{"compound": "V₉W₄", "space_group": "R3̄m", "method": "r²SCAN", "remark": "doubtful", "atomic volume [A^3/atom]": 14.1}
{"compound": "Ba₃In₂O₆", "space_group": "I4/mmm", "system": "ε_biax = -2.4% in the (001) plane", "method": "vdW-DF2", "atomic volume [A^3/atom]": 18.3, "lab value": "unstrained Ba3In2O6 (I4/mmm): volume 17.29 Å³/atom (diffraction)"}
{"compound": "SrWF₆", "space_group": "Fm3̄m", "system": "initially in the Fm-3m phase", "method": "GGA-PBEsol", "atomic volume [A^3/atom]": 20.7}
{"compound": "Mo₄GaTe₄Se₄", "space_group": "F4̄3m", "system": "ε_biax = +0.75% in the (001) plane", "method": "PET-OMat-S (machine-learned potential)", "atomic volume [A^3/atom]": 24.0, "lab value": "unstrained Mo4GaTe4Se4 (F-43m): volume 23.03 Å³/atom (diffraction)"}
{"compound": "BaSc₄Ga₅", "space_group": "P4/mmm", "method": "BEEF-vdW", "atomic volume [A^3/atom]": 21.4}
{"compound": "CuAgO3", "space_group": "C2", "method": "MACE-MPA-0 (machine-learned potential)", "atomic volume [A^3/atom]": 12.1}
{"compound": "LaAu₂AgGa₂", "space_group": "P3̄m1", "method": "r²SCAN", "atomic volume [A^3/atom]": 20.6}
{"compound": "ordered GeS₀.₂Te₀.₈", "space_group": "Imm2", "method": "MACE-MPA-0 (machine-learned potential)", "atomic volume [A^3/atom]": 27.2}
{"compound": "LiSeAsS", "space_group": "Cm", "system": "-0.5% biaxial strain in the (100) plane", "method": "r²SCAN", "atomic volume [A^3/atom]": 20.4}
{"compound": "ZnSnGePAs", "space_group": "P1", "system": "ε_biax = +2% in the (001) plane", "method": "r²SCAN", "atomic volume [A^3/atom]": 22.6}
{"compound": "ZrAg₃S₄", "space_group": "P4̄3m", "method": "DFT-LDA", "atomic volume [A^3/atom]": 25.3}
{"compound": "NiAg₄Al₅", "space_group": "P3m1", "method": "r²SCAN", "atomic volume [A^3/atom]": 15.6}